CsCl-type CoFe
functional: r2SCAN+rVV10
incompressibility: 202 GPa
experiment: bulk modulus 188 GPa (300 K)

CrCoO3 (R3c)
functional: PET-OMat-S (machine-learned potential)
remark: not the ground state
incompressibility: 193 GPa

NbNi3 (Pm-3m), at 7.5 GPa
functional: PET-OMat-S (machine-learned potential)
incompressibility: 229 GPa

AgLiTa2O6 (R3)
functional: SevenNet-l3i5 (machine-learned potential)
incompressibility: 106 GPa